First-principles data

Q: What does DFT-PBEsol give for NbAu2Se (space group R-3m, rhombohedral)?
A: The N(E) within ~0.2 eV of E_F is 0.652 states/eV per atom, the ⟨v_F⟩ is 3.924 10⁵ m/s, the shear modulus (VRH average) is 22.68 GPa, the E_VRH is 64.14 GPa, the elastic stiffness coefficient c11 is 160.6 GPa and the elastic stiffness coefficient c12 is 87.80 GPa.

Q: What does DFT-HSE06 give for In2AgMnTe4 (space group I-42m, tetragonal)?
A: The N(E) within ~0.2 eV of E_F is 0.299 states/eV per atom, the spin polarization near the Fermi level is -26.71 % and the max. atomic spin moment m_s is 4.601 Bohr magnetons.

Task: estimate the DFT-r2SCAN result for LaGe4C4 (space group P-6m2, hexagonal).
Answer: N(E) within ~0.2 eV of E_F 0.362 states/eV per atom

Task: estimate the DFT-r2SCAN result for Ru7Ag (space group Fm-3m, cubic) (remark: doubtful).
Answer: N(E) within ~0.2 eV of E_F 1.207 states/eV per atom

Q: What does DFT-r2SCAN give for SnTiS2Se2 (space group Cm, monoclinic) (under uniaxial strain of -1.6% in the [010] direction)?
A: The N(E) within ~0.2 eV of E_F is 0.183 states/eV per atom.

Task: estimate the SCAN+rVV10 result for tetragonal PdF2 (TiO2 (rutile) type input geometry).
Answer: N(E) within ~0.2 eV of E_F 0.791 states/eV per atom

Q: What does BLYP give for NiAs-type NbS (space group P63/mmc) (at 7.5 GPa)?
A: The N(E) within ~0.2 eV of E_F is 0.724 states/eV per atom and the ⟨v_F⟩ is 4.842 10⁵ m/s.

Q: What does optPBE-vdW give for PtNi (space group Amm2, orthorhombic)?
A: The N(E) within ~0.2 eV of E_F is 1.646 states/eV per atom, the spin polarization near the Fermi level is -62.26 % and the max. atomic spin moment m_s is 0.781 Bohr magnetons.
When Ni0.5Pt0.5 (alloy, Fm-3m) is measured, the ordered moment is 0.28 μB (for Ni, magnetic diffuse neutron scattering).

Q: What does DFT-r2SCAN give for In2Ni5Sc (space group I4/mmm, tetragonal)?
A: The N(E) within ~0.2 eV of E_F is 0.627 states/eV per atom.

Task: estimate the revTPSS result for ZnPt5P (space group P4/mmm, tetragonal).
Answer: N(E) within ~0.2 eV of E_F 0.445 states/eV per atom

Q: What does SOGGA11 give for Nb5Te4 (space group I4/m) (+1% biaxial strain in the (001) plane, other dimensions held)?
A: The N(E) within ~0.2 eV of E_F is 0.629 states/eV per atom.

Q: What does DFT-PBEsol give for Al5RhZr (space group P4/mmm, tetragonal) (-2.4% (100) biaxial strain)?
A: The N(E) within ~0.2 eV of E_F is 0.327 states/eV per atom, the E(ε) − E(0) is 18.09 meV per atom and the mean biaxial stress (tension positive) is -7.335 GPa.

Q: What does DFT-PBEsol give for Al2Zr5C3 (space group R-3m, rhombohedral)?
A: The N(E) within ~0.2 eV of E_F is 0.302 states/eV per atom.

Q: What does rSCAN give for IrGe (space group Pnma, orthorhombic) (at p = 12 GPa)?
A: The N(E) within ~0.2 eV of E_F is 0.463 states/eV per atom.

Task: estimate the DFT-r2SCAN result for Au4Cu5Ti (space group C2/m, monoclinic).
Answer: N(E) within ~0.2 eV of E_F 0.365 states/eV per atom

Task: estimate the DFT-HSE06 result for In2Ga2AsSb3 (space group R-3m) (remark: doubtful).
Answer: N(E) within ~0.2 eV of E_F 0.427 states/eV per atom